At the PBEsol+D3 level, ordered MgTe0.25Se0.75 in P-43m shows a hole conductivity effective mass (directional harmonic mean) of 0.474 m_e, an arithmetic mean of the Voigt and Reuss shear moduli of 14.28 GPa, a Hill Young's modulus EH of 39.05 GPa, an elastic stiffness constant C11 of 60.35 GPa and an elastic stiffness constant C12 of 43.39 GPa.
At the r²SCAN level, YLaSi2O7 in C2 (remark: doubtful) shows a hole conductivity effective mass (directional harmonic mean) of 2.418 m_e.
According to GGA-PBE, Sr2BiNbO6 in P4/mmm has a hole conductivity effective mass (directional harmonic mean) of 0.205 m_e.
According to GGA-PBEsol, Cd2Sc2AlGaO8 in Pm has a hole conductivity effective mass (directional harmonic mean) of 4.308 m_e.
According to GGA-PBEsol, ZrSi4C5 in P3m1 has a hole conductivity effective mass (directional harmonic mean) of 0.254 m_e.
At the GFN1-xTB (tight binding) level, a two-dimensional (2D) nanosheet of MoSSe (biaxial in-plane strain ε = +1%) shows a hole conductivity effective mass (directional harmonic mean) of 1.336 m_e, an energy relative to the unstrained structure of 1.968 meV atom⁻¹ and an average in-plane stress (tensile positive) of 0.970 N/m.
According to GLLB-SC, zinc blende GeC in F-43m (ε_biax = +3% in the (001) plane) has a hole conductivity effective mass (directional harmonic mean) of 0.334 m_e.
According to GGA-PBE, Li2SbNbO6 in P4/m (remark: doubtful) has a hole conductivity effective mass (directional harmonic mean) of 1.597 m_e.
At the PBE+U level, Sr2CaTi2O7 in I4mm shows a hole conductivity effective mass (directional harmonic mean) of 1.348 m_e.
According to GGA-PBEsol, Si2GeO6 in C222 (+1.6% biaxial strain in the (001) plane, other dimensions held) (remark: doubtful) has a hole conductivity effective mass (directional harmonic mean) of 2.857 m_e.
According to GGA-PBEsol, WN2 in Fd-3m (+4.5% strain along [001], no Poisson relaxation) (remark: doubtful) has a hole conductivity effective mass (directional harmonic mean) of 0.192 m_e.
At the GFN1-xTB (tight binding) level, 2H-WS2 in P63/mmc (uniaxially strained by -1.5% along [11-20]) (remark: doubtful: it relaxed to a cell whose proportions differ from the given one's by over 8%) shows a hole conductivity effective mass (directional harmonic mean) of 0.662 m_e, an energy relative to the unstrained structure of 2.468 meV atom⁻¹ and a tension-positive uniaxial stress of -3.144 GPa. Measurements on WS2 (single layer, P63/mmc) find a hole mass of 0.4 m_e (monolayer, film, 110 K, ARPES).